cubic GaMnNiPt (#216) / MACE-MPA-0 (machine-learned potential) (remark: without LO-TO splitting) / ω_max(Γ): 207 cm-1
cubic Li2NaSb (#225), in the Li2NaBi lattice / SCAN (remark: doubtful; without LO-TO splitting) / ω_max(Γ): 323 cm-1
monoclinic Cl4N2PSb (#8) / PET-OMat-S+D3(BJ) (machine-learned potential) (remark: without LO-TO splitting) / ω_max(Γ): 1034 cm-1
hexagonal C2SiTi4Zn (#187) / PET-OMat-S (machine-learned potential) (remark: without LO-TO splitting) / ω_max(Γ): 633 cm-1
trigonal HfSSe (#156) / PET-OMat-S+D3(BJ) (machine-learned potential) (remark: without LO-TO splitting) / ω_max(Γ): 305 cm-1
L12 Pd3Sc (#221) / MACE-MPA-0 (machine-learned potential) (remark: without LO-TO splitting) / ω_max(Γ): 193 cm-1
rock-salt NbC (Fm-3m) / PBEsol (remark: without LO-TO splitting) / ω_max(Γ): 542 cm-1 [measured: zone-centre TO phonon 17 THz (zone-centre optical mode, TO and LO not distinguished)]
cubic indium germanate (#227), at 6 GPa / PBEsol (remark: without LO-TO splitting) / ω_max(Γ): 812 cm-1
wurtzite Si0.5Ge0.5, -2.25% [1-100] uniaxial strain, lateral dimensions fixed / GFN1-xTB (tight binding) (remark: without LO-TO splitting) / ω_max(Γ): 351 cm-1 [measured: Si0.5Ge0.5 (diamond-type random alloy, Fd-3m): highest zone-centre phonon 490 cm⁻¹ (film, 300 K, Raman scattering)]
tetragonal O6Sc2SiZn (#87) / MACE-MPA-0 (machine-learned potential) (remark: without LO-TO splitting) / ω_max(Γ): 892 cm-1
Ti3AlC (Pm-3m) / PBEsol (remark: without LO-TO splitting) / ω_max(Γ): 713 cm-1
ZrO2 (P42/nmc), at 5 GPa / PET-OMat-S+D3(BJ) (machine-learned potential) (remark: without LO-TO splitting) / ω_max(Γ): 659 cm-1 [measured: ZrO2 (tetragonal, P42/nmc) at ambient pressure: highest zone-centre phonon 648 cm⁻¹ (powder, Raman spectroscopy)]